Computed values

CrMoRu2N4 (space group P-6m2, no. 187) | TM | near-Fermi-level density of states (DOS, window half-width ≈ 0.2 eV) 0.835 states/eV per atom
In3Ni2 (space group P-3m1, no. 164), uniaxial strain ∥ [0001]: -1.2% | LDA (VWN) | near-Fermi-level density of states (DOS, window half-width ≈ 0.2 eV) 0.345 states/eV per atom
Ba3RuO5 (space group Immm) | PBEsol | ΔH_f -2.22 eV atom⁻¹
TiCrSiC3 (space group P3m1, no. 156) | PET-OMat-S (machine-learned potential) | Voigt–Reuss–Hill shear modulus 62.17 GPa | modulus of elasticity (Hill average) 165.9 GPa | single-crystal elastic constant C11 302.9 GPa | single-crystal elastic constant C12 114.9 GPa | single-crystal elastic constant C13 99.35 GPa | single-crystal elastic constant C33 275.2 GPa
MnRh2WO8 (space group Cmmm), -3.6% biaxial strain in the (100) plane, other dimensions held | PBEsol (remark: doubtful) | strain energy per atom 62.16 meV atom⁻¹ | average in-plane normal stress (+ tensile, − compressive) -28.62 GPa
La2Pd4CuGa3 (space group P-4m2) | PBEsol | theoretical energy band gap 0.00 eV
V2MoO8 (space group Cmm2), -0.75% uniaxial strain along [100] | PET-MAD-S 1.6 (machine-learned potential) | average volume per atom 13.3 Å³ per atom [experiment: unstrained V2MoO8 (Cmm2): volume = 13.18 Å³/atom (diffraction)]
Li10SiP2Se12 (space group P42mc) | r²SCAN+D3(BJ) | electron effective mass m* 0.45 m0
Mg2GdCu (space group I4/mmm) | HSE12s | polycrystalline longitudinal sound velocity 3.387 km s⁻¹ | polycrystalline shear wave velocity 1.531 km s⁻¹ | Debye temperature from elastic constants 184.5 K
alpha-CF4 (space group C2/c, no. 15), at 0.5 GPa | HSE06+D3 | longest F–neighbour distance in the first coordination sphere 1.325 Å | ΔV/V -6.123 %
Ga4Fe5Si (space group P4/mmm, no. 123), cell parameters taken from Fe5Al4Si | PBEsol | magnetic moment per atom 0.21 μ_B/atom
Sn2TaTi3 (space group P-3m1, no. 164) | PET-OMAD-S (machine-learned potential) (remark: without LO-TO splitting) | top zone-centre optical mode 280 cm^-1
In2Si2O7 (space group C2/m) | optB88-vdW | theoretical min. direct gap 2.904 eV
rutile-type ZrO2 | r2SCAN | ΔH_f -3.74 eV atom⁻¹ [experiment: ZrO2 (baddeleyite, P21/c): formation enthalpy = -1100.6 kJ/mol]
CaCd3O4 (space group Cmmm, no. 65), (001) in-plane biaxial strain of +1%, no out-of-plane cell relaxation | MS-B86bl | strain energy per atom 2.071 meV atom⁻¹ | average in-plane normal stress (+ tensile, − compressive) 2.600 GPa
PbCo2F10 (space group C2, no. 5) | PBE+U | largest atomic spin magnetic moment 3.190 μB
HgIn2S4 (space group I-4) | PBEsol+D3 | average volume per atom 24.2 Å³ per atom [experiment: HgIn2S4 (Fd-3m): volume = 22.57 Å³/atom (diffraction)]
Na4ZnMgSi2Se8 (space group Amm2, no. 38), at 3 GPa | r2SCAN | average volume per atom 24.8 Å³ per atom
C6H2B2Cl2O4 (space group P-1, no. 2), at 1 GPa | r²SCAN+D4 (remark: doubtful) | directionally averaged hole effective mass (harmonic mean) 1.674 m0
AlIn3As2Sb2 (space group P-4m2, no. 115) | evGW0@r²SCAN | theoretical min. direct gap 0.619 eV
PtVTi2N (space group P4/mmm, no. 123) | vdW-DF-C09 | average volume per atom 12.9 Å³ per atom
Si2Ge3 (space group R3m, no. 160), at 3 GPa | GFN1-xTB (tight binding) (remark: doubtful: the gap is so narrow that the bands may be crossed or inverted) | theoretical energy band gap 0.13 eV [experiment: Si0.4Ge0.6 (alloy, amorphous): optical gap = 1.53 eV (film, hydrogenated (about 10 at.% H), E04 gap (absorption 10^4 cm-1), photothermal deflection spectroscopy)]
Al3GaP4 (space group Pmm2, no. 25) | LDA | theoretical energy band gap 1.47 eV
RuIn2 (space group P4/mmm) | r²SCAN+SOC | ΔH_f -0.17 eV atom⁻¹
Cd3HgSe4 (space group Pm), -2.4% biaxial strain in the (100) plane | PET-MAD-S 1.6 (machine-learned potential) | strain energy per atom 8.400 meV atom⁻¹ | average in-plane normal stress (+ tensile, − compressive) -1.943 GPa
MoTa2Se4Te2 (space group P3m1, no. 156) | HSE06 (remark: doubtful: it includes the strain energy of another functional's geometry) | ΔH_f -0.73 eV atom⁻¹
FeO (space group P63/mmc, no. 194), up-up-down magnetic order | PBEsol | mean nearest-neighbour distance 2.011 Å
Cu3Na2RbP2 (space group R-3m, no. 166) | PET-OMAD-S (machine-learned potential) | average volume per atom 19.7 Å³ per atom
InHf8 (space group I4/mmm, no. 139) | MACE-MPA-0 (machine-learned potential) | incompressibility 113 GPa
In6TeSe2S3 (space group P3m1, no. 156), -3% strain along [11-20], no Poisson relaxation | PET-OMat-S+D3(BJ) (machine-learned potential) | strain energy per atom 5.776 meV atom⁻¹ | applied uniaxial stress (σ > 0 for tension) -2.159 GPa
C14H10Br2 (space group P21/c, no. 14), at 0.5 GPa | r²SCAN+D3(BJ) | electron effective mass m* 2.55 m0
SnHgLi2SSe3 (space group Cm, no. 8) | HSE06 | theoretical min. direct gap 1.881 eV | directionally averaged hole effective mass (harmonic mean) 0.457 m0